MoCrV10 (space group C2/m) / MACE-MPA-0 (machine-learned potential) / VRH shear modulus G: 42.35 GPa / Hill-averaged Young's modulus: 118.8 GPa / frequency of the highest optical mode at Γ in the computed cell: 295.0 1/cm / E_mix (ref. V5Cr and V5Mo, both Cmmm): 6.654 meV atom⁻¹ / Poisson's ratio (Hill): 0.403 / longitudinal sound velocity v_l (polycrystalline): 6.176 km s⁻¹
GaAl2P3 (space group C2221) / GGA-PBEsol / computed minimum direct energy gap: 1.467 eV
ZnIr2V (space group P4/mmm) / HSE06 / θ_D from the mean sound velocity: 354.3 K
Zn2Ba4As3P (space group Cm) / r²SCAN / volume: 30.2 Å3/atom
MoNb3W4 (space group Cm) / rev-vdW-DF2 / DOS within ~0.2 eV of E_F: 0.478 states/eV per atom
TaHf3N4 (space group Pmm2), +0.75% uniaxial strain along [100] / GGA-PBEsol / EPC constant λ: 0.421 / mean free path l_e of conduction electrons at room temperature: 7.107 nm
V2ZrN3 (space group P4/mmm) / LDA / total magnetic moment per atom: 0.03 Bohr magnetons per atom
Ir7Rh (space group Fm-3m) / GFN1-xTB (tight binding) / incompressibility: 211 GPa
PbLi2GeCl6 (space group R3) / HISS (remark: without LO-TO splitting) / ω_max(Γ): 310 1/cm
AuRb2Br (space group R-3m) / GAM / formation energy per atom: -1.08 eV per atom
Al5Mo (space group P-62m) / LDA (VWN) / DOS within ~0.2 eV of E_F: 0.583 states/eV per atom
Hf2AgIn (space group P4/mmm) / GGA-PBEsol / DOS within ~0.2 eV of E_F: 0.730 states/eV per atom / avg. Fermi velocity v_F: 4.014 10⁵ m/s / VRH shear modulus G: 49.56 GPa / Hill-averaged Young's modulus: 130.4 GPa / c11: 164.9 GPa / c12: 85.47 GPa
cuprite Cu2O / r2SCAN0 / volume: 12.9 Å3/atom; vs measured: volume = 12.97 Å³/atom (diffraction)
Nb3S2 (space group I4/mmm) / rVV10 / lowest Γ-point phonon frequency excluding acoustic modes (imaginary reported as negative): 75.10 1/cm
TaW3 (space group R-3m) / GGA-PBEsol / formation energy per atom: -0.09 eV per atom
SrCu2Sn2 (space group C2/m), -1% uniaxial strain along [001] / r²SCAN / lowest Γ-point phonon frequency excluding acoustic modes (imaginary reported as negative): 86.80 1/cm